Simulation summary

formula  space group  system  experimental value  method  remark  highest optical phonon frequency at Γ [1/cm]
PbSi4C3Ge2  I-4m2  -  -  MACE-MPA-0 (machine-learned potential)  doubtful: it relaxed to a cell whose proportions differ from the given one's by over 8%; without LO-TO splitting  638
cubic lanthanum aluminium oxide  Pm-3m  -  -  DFT (PBEsol)  without LO-TO splitting  679
PtAg3  Pm-3m  +1.5% biaxial strain in the (001) plane  -  SevenNet-l3i5 (machine-learned potential)  without LO-TO splitting  165
ZnSiO3  C2/m  -  -  rigid-ion Morse (force field)  doubtful: it relaxed to a cell whose proportions differ from the given one's by over 8%; without LO-TO splitting  967
TaW2MoSe8  Pmm2  -  -  GFN1-xTB (tight binding)  without LO-TO splitting  301
MgGeAs2  Pna21  -  -  PET-OMat-S (machine-learned potential)  without LO-TO splitting  282
Al3InAs4  P-43m  -  -  PET-MAD-S 1.6 (machine-learned potential)  without LO-TO splitting  361
rock-salt cadmium(II) selenide  -  uniaxial [111] strain of +3.6%, laterally clamped  unstrained CdSe (wurtzite, P63mc): zone-centre TO phonon = 172 cm⁻¹ (E1 (E perpendicular to c))  PET-OMat-S (machine-learned potential)  without LO-TO splitting  64
Sb2AlAs3  P3m1  -  -  DFT (PBE)  without LO-TO splitting  385
WMoTe4  -  sheet, under an in-plane biaxial strain of +0.8%  -  Stillinger-Weber (force field)  without LO-TO splitting  315
NaLiTa2O6  Pmm2  -  -  DFT (PBEsol)  without LO-TO splitting  890
Sr2OI2  Cmmm  -  -  DFT (PBE)  without LO-TO splitting  337
NiReS4  P2/m  -  -  PET-OMat-S (machine-learned potential)  doubtful: it relaxed to a cell whose proportions differ from the given one's by over 8%; without LO-TO splitting  407
C11b TaNi2  -  at a pressure of 5 GPa  -  EAM (force field)  doubtful: it relaxed to a cell whose proportions differ from the given one's by over 8%; without LO-TO splitting  262
Al2AsSb  R3m  -  -  PBE+D3(BJ)  without LO-TO splitting  362
InAl2P2N  P3m1  -  -  DFT (PBE)  without LO-TO splitting  516
AgAuCuIn  P3m1  -  -  PET-MAD-S 1.6 (machine-learned potential)  without LO-TO splitting  197
SnSiGe  Cm  (100) plane strained biaxially by -0.8%  -  GFN1-xTB (tight binding)  without LO-TO splitting  383
TaNbC2  P-6m2  -  -  DFT (PBEsol)  without LO-TO splitting  695
TaTiN2  P4/mmm  ε_biax = +2.4% in the (001) plane, all other strains zero  -  revPBE  without LO-TO splitting  499
LiSrGaP2  I-4m2  -  -  SevenNet-l3i5 (machine-learned potential)  without LO-TO splitting  410
B4 magnesium monoxide  -  -  MgO (rocksalt, Fm-3m): highest zone-centre phonon = 396 cm⁻¹ (single crystal, 300 K, infrared spectroscopic ellipsometry)  DFT (PBE)  without LO-TO splitting  522
MoSSe  -  sheet, under an in-plane biaxial strain of +1%  -  GFN1-xTB (tight binding)  without LO-TO splitting  368
WAl3N2  Imm2  -  -  PET-MAD-S 1.6 (machine-learned potential)  doubtful: it relaxed to a cell whose proportions differ from the given one's by over 8%; without LO-TO splitting  708
cubic tricopper nitride  -  uniaxially strained by -3.6% along [001]  Cu3N (cubic anti-ReO3, Pm-3m): highest zone-centre phonon = 629.1 cm⁻¹ (film, FTIR reflectivity and transmissivity)  AM05  without LO-TO splitting  831
MnZnOS  P3m1  -0.75% uniaxial strain along [0001]  -  DFT (PBE)  without LO-TO splitting  432
AlBP2  P-4m2  -  -  r2SCAN meta-GGA  without LO-TO splitting  672
B1 indium mononitride  -  (001) plane strained biaxially by +2.4%  InN (F-43m): highest zone-centre phonon = 457 cm⁻¹ (film, Raman scattering)  GFN1-xTB (tight binding)  without LO-TO splitting  284
2H-SiGe  -  (11-20) plane strained biaxially by +2.4%  Si0.5Ge0.5 (diamond-type random alloy, Fd-3m): highest zone-centre phonon = 490 cm⁻¹ (film, 300 K, Raman scattering)  DFT (PBEsol)  without LO-TO splitting  397
Sc2In2BN5  Cm  -  -  DFT (PBEsol)  without LO-TO splitting  1108
rutile titanium(IV) oxide  P4_2/mnm  ε_biax = +1% in the (001) plane, all other strains zero  unstrained TiO2 (rutile, P42/mnm): highest zone-centre phonon = 24.78 THz (B2g mode, Raman scattering)  MACE-MPA-0 (machine-learned potential)  without LO-TO splitting  737
TiCo3O6  R3  -  -  MACE-MPA-0 (machine-learned potential)  without LO-TO splitting  590